Simulation summary

1. InAl₂P₂As [I4̄m2], in the unit cell of InAl₂P₂Sb: LDA calculated minimum direct band gap 1.233 eV
2. SnBr2 [C2/m], +1.5% uniaxial strain along [100], other dimensions held: r²SCAN+rVV10 calculated minimum direct band gap 2.317 eV [lab value: unstrained SnBr2 (Pnma): band gap = 3.5 eV (single crystal, 300 K, optical absorption)]
3. rhombohedral bismuth telluride: HISS calculated minimum direct band gap 0.979 eV [lab value: smallest direct gap = 0.18 eV]
4. Cd₆ZnTe₇ [R3m]: HSE calculated minimum direct band gap 1.511 eV